First-principles data

crystal, space group, case, measured, method, remark, result
CdHgS₂, P4̄m2, superlattice period 4 + 4, -, r²SCAN, -, mean lattice thermal conductivity at 300 K 1.104 W/(m K); lattice thermal conductivity across the c axis at 300 K 1.267 W/(m K); lattice thermal conductivity along the c axis at 300 K 0.778 W/(m K); mean lattice thermal conductivity at 300 K with a single isotope of each element 1.119 W/(m K)
NbCoSi, F4̄3m, uniaxial strain ε = +1.5% along [111], -, PET-OMat-S (machine-learned potential), -, mean lattice thermal conductivity at 300 K 28.32 W/(m K); lattice thermal conductivity across the c axis at 300 K 28.56 W/(m K); lattice thermal conductivity along the c axis at 300 K 27.83 W/(m K); mean lattice thermal conductivity at 300 K with a single isotope of each element 28.46 W/(m K)
cadmium telluride (CdTe), P4₂/mnm, -, "CdTe (F-43m): thermal conductivity = 6.2 W/(m K), thermal conductivity = 6.28 W/(m K) (lattice part), thermal conductivity = 5.222 W/(m K) (295 K, photopyroelectric diffusivity and effusivity)", PBEsol, -, mean lattice thermal conductivity at 300 K 1.848 W/(m K); lattice thermal conductivity across the c axis at 300 K 1.655 W/(m K); lattice thermal conductivity along the c axis at 300 K 2.235 W/(m K); mean lattice thermal conductivity at 300 K with a single isotope of each element 1.861 W/(m K)
InGaN₂, P3m1, under 6 GPa, -, PET-OMAD-S (machine-learned potential), -, mean lattice thermal conductivity at 300 K 77.04 W/(m K); lattice thermal conductivity across the c axis at 300 K 82.71 W/(m K); lattice thermal conductivity along the c axis at 300 K 65.70 W/(m K); mean lattice thermal conductivity at 300 K with a single isotope of each element 80.78 W/(m K)
Mg₃ZnO₄, Pm3̄m, (001) in-plane biaxial strain of +1%, -, r²SCAN, -, mean lattice thermal conductivity at 300 K 21.77 W/(m K); lattice thermal conductivity across the c axis at 300 K 21.31 W/(m K); lattice thermal conductivity along the c axis at 300 K 22.69 W/(m K); mean lattice thermal conductivity at 300 K with a single isotope of each element 22.52 W/(m K)
GaBAs₂, P4̄m2, under 3 GPa, -, PET-OMAD-S+D3(BJ) (machine-learned potential), -, mean lattice thermal conductivity at 300 K 58.23 W/(m K); lattice thermal conductivity across the c axis at 300 K 64.50 W/(m K); lattice thermal conductivity along the c axis at 300 K 45.67 W/(m K); mean lattice thermal conductivity at 300 K with a single isotope of each element 60.65 W/(m K)
cubic calcium fluoride, -, -, thermal conductivity = 9.5 W/(m K) (298 K), r²SCAN, doubtful, mean lattice thermal conductivity at 300 K 10.97 W/(m K); mean lattice thermal conductivity at 300 K with a single isotope of each element 11.04 W/(m K)
Sc₂InAlN₄, P3m1, under 12 GPa, -, PET-OMAD-S (machine-learned potential), -, mean lattice thermal conductivity at 300 K 26.78 W/(m K); lattice thermal conductivity across the c axis at 300 K 23.32 W/(m K); lattice thermal conductivity along the c axis at 300 K 33.72 W/(m K); mean lattice thermal conductivity at 300 K with a single isotope of each element 26.82 W/(m K)